compound  symmetry  method  remark  result  measured
B2 Ca1 O4  P2$_{1}$/c, No. 14  r2SCAN  -  magnetic moment 0.00 μB per atom  -
Ba3 P4 Sc2  R$\bar{3}$m, No. 166  r2SCAN  the magnetic order is undecided  largest atomic moment 0.17 μB; magnetisation 0.02 T; size of the spin polarisation at Fermi level 54 %; lead of parallel spins over the best other order 0.0 meV per magnetic atom  -
As3 Nb4  Cmcm, No. 63  r2SCAN  -  volume 17.5 Å³ per atom  volume 17.33 Å³/atom (diffraction)
Mo1 Ni2 Se5  C2/m, No. 12  r2SCAN+rVV10  -  formation energy -0.42 eV per atom  -
Cu2GeO5  P-1  r2SCAN  -  volume 10.3 Å³ per atom  -
Pd2 Si1  Fm$\bar{3}$m, No. 225  the learned potential PET-MAD, at its own relaxed structure and not DFT's  -  volume in a learned potential, at its own relaxed structure 15.22 Å³ per atom; formation energy in a learned potential, at its own relaxed structures -0.658 eV per atom; energy above rivals in a learned potential, at its own relaxed structures 32 meV per atom  Pd2 Si1 (P-62m): formation enthalpy -240 kJ/mol (298 K); Pd2 Si1 (P-62m): volume 13.94 Å³/atom (diffraction)
Fe1 Ir1  I4$_{1}$/amd, No. 141  r2SCAN  -  bulk modulus 244 GPa  -
Ba1 La3 O3  R3m, No. 160  r2SCAN  -  formation energy -2.48 eV per atom  -
Ag1 Fe3 Ru3  Pmm2, No. 25  r2SCAN  the magnetic order is undecided  magnetic moment 1.15 μB per atom  -
Fe1 Mn1 Sc1  Cmcm, No. 63  r2SCAN  -  bulk modulus 72 GPa  -
La2 Ni1 O5  P2$_{1}$/m, No. 11  r2SCAN+U  -  density 5.74 g/cm³; energy above competing phases 241 meV/atom  -
K2NiF4-type Ca$_{2}$SiO$_{4}$  -  DD-r2SCANH  -  excess of the least direct gap over the band gap by DD-r2SCANH 0.83 eV  -